DFT results

Formula & Symmetry & System & Functional & Remark & Result & lab value \\
\hline
TiMoRu$_{3}$Ni$_{3}$ & No. 99 & - & HSE06 hybrid DFT & doubtful: it includes the strain energy of another functional's geometry & E$_{f}$ -0.2 eV/atom & - \\
8H-ZnS & P63mc & -1.2% biaxial strain in the (10-10) plane & HSE06 hybrid DFT & - & atomic volume 20 A^3/atom & unstrained ZnS (8-layer polytype, P63mc): volume = 19.71 Å³/atom (diffraction) \\
Cu3Au-type PdCu$_{3}$ & - & - & HSE03 & doubtful: it includes the strain energy of another functional's geometry & relative energy E$_{rel}$ (reference: I4/mmm structure) -8.82 meV/atom & - \\
RbBeP & No. 194 & - & TPSS & - & average electron effective mass 0.35 m_0 & - \\
Tl$_{2}$VF$_{6}$ & No. 225 & uniaxial [111] strain of -0.8% & MACE-MPA-0 (machine-learned potential) & without LO-TO splitting & highest optical phonon frequency at Γ 578 cm⁻¹ & - \\
Ga2O3 & Pbcn & -0.5% biaxial strain in the (010) plane & r2SCAN meta-GGA & - & lowest zone-centre optic mode frequency (negative when imaginary) 139.5 cm⁻¹ & - \\
Ta$_{3}$Nb$_{2}$CN$_{4}$ & No. 187 & - & DFT (PBEsol) & - & B$_{0}$ 339 GPa & - \\
ruthenium monosilicide & No. 216 & - & PET-OMat-S (machine-learned potential) & - & atomic volume 19 A^3/atom & - \\
InGaAsP & P-4m2 & - & PET-OMat-S (machine-learned potential) & - & lowest zone-centre optic mode frequency (negative when imaginary) 51.14 cm⁻¹ & - \\
tin disulfide & No. 122 & - & PET-OMat-S+D3(BJ) (machine-learned potential) & doubtful: it relaxed to a cell whose proportions differ from the given one's by over 8% & atomic volume 26 A^3/atom & - \\
TeSe2 & C2 & +0.8% uniaxial strain along [010] & LDA (VWN) & - & calculated band-gap energy 0.8 eV & - \\
Y$_{2}$SnN & No. 166 & - & r2SCAN+D3(BJ) & - & atomic volume 20 A^3/atom & - \\
Cs$_{2}$LiInCl$_{6}$ & No. 164 & - & HSE06 hybrid DFT & - & lattice parameter a 7.434 Å; c 6.301 Å; theoretical density 3.306 g/cm3; ⟨d$_{NN}$⟩ 2.769 Å; shortest center-to-vertex distance in the Cl coordination polyhedron 2.523 Å; longest Cl–neighbour distance in the first coordination sphere 2.588 Å & - \\
YIn$_{3}$GaN$_{5}$ & No. 160 & - & r2SCAN+rVV10 & - & E$_{f}$ -0.5 eV/atom & - \\
Rh$_{3}$Zn & No. 194 & - & HSE06 hybrid DFT & - & calculated band-gap energy 0.0 eV & - \\
TiV & Imma & - & rVV10 & - & mean density of states in a window of roughly ±0.2 eV centred on E$_{F}$ 1.697 states/eV per atom; average electron speed at the Fermi level 2.234 10⁵ m/s & - \\